## SnTaO3 (C2, monoclinic)
DFT (PBEsol) results
formation energy per atom: -2.2 eV atom⁻¹

## ordered Ga0.75Al0.25P0.375As0.625 (Pm, monoclinic), neutral point defect V_{P} (site 2 of 3), 32-atom supercell
hybrid DFT (HSE06) results
calculated maximum bandgap in the neighbourhood of the Fermi energy: 0.299 eV
calculated gap between the highest occupied and lowest unoccupied levels: 0.000 eV

## Ag2ZnSnS4 (I-42m, tetragonal)
mBJ results
calculated maximum bandgap in the neighbourhood of the Fermi energy: 1.249 eV
calculated gap between the highest occupied and lowest unoccupied levels: 1.249 eV

## La3PSe2 (P-3m1), neutral Se vacancy, 24-atom cell
DFT (PBEsol) results
DOS near E_F (about ±0.4 eV): 0.566 states/eV per atom

## Bi2Te3 (Pnma, orthorhombic), sheet, 1-layer slab
LDA (VWN) results
calculated band-gap energy: 1.0 eV
measured: Bi2Te3 (rhombohedral tetradymite, R-3m): band gap 0.14 eV (film, 10 layers, 300 K, ARPES)

## CaPdSeO6 (P312, trigonal)
DFT (PBEsol) results
remark: doubtful
m_h* (harmonic average over directions): 5.418 m_0

## NbMo4 (Fmmm, orthorhombic), (010) facet, slab thickness = 9.0 Å
DFT (r2SCAN) results
work function: 4.5 eV

## Zr2Se (P63/mmc, hexagonal)
DFT (r2SCAN) results
lattice parameter a: 3.510 Å
unit-cell edge length c: 12.34 Å